Simulation summary

- alpha-Sr₃(PO₄)₂ [R3̄m, No. 166]: r2SCAN+D4 volume 13 Å³/atom; vs experiment: volume = 12.69 Å³/atom (diffraction)
- triclinic KSbSe₂ [P1̄, No. 2]: rev-vdW-DF2 volume 31 Å³/atom; vs experiment: volume = 30.48 Å³/atom (diffraction)
- monoclinic Sm₂Mn₃Sb₄S₁₂ [C2/m, No. 12]: revPBE volume 23 Å³/atom; vs experiment: volume = 22.05 Å³/atom (293 K, diffraction)
- rock-salt CaO [Fm-3m]: PET-OMat (a learned potential that was trained on PBE), at its own relaxed structure and not DFT's volume 14 Å³/atom; vs experiment: volume = 13.92 Å³/atom (298 K, diffraction)
- zinc-blende CdSe: rev-vdW-DF2 volume 29 Å³/atom; vs experiment: CdSe (P63mc): volume = 28.05 Å³/atom (diffraction)
- orthorhombic K₂PdSe₁₀ [Pbam, No. 55]: PBE0 volume 31 Å³/atom
- TiAl3-type TaPd₃: rVV10 volume 16 Å³/atom; vs experiment: volume = 15.01 Å³/atom (diffraction)
- delta-CsPbI₃: DFT-PBEsol volume 44 Å³/atom; vs experiment: volume = 44.51 Å³/atom (295 K, diffraction)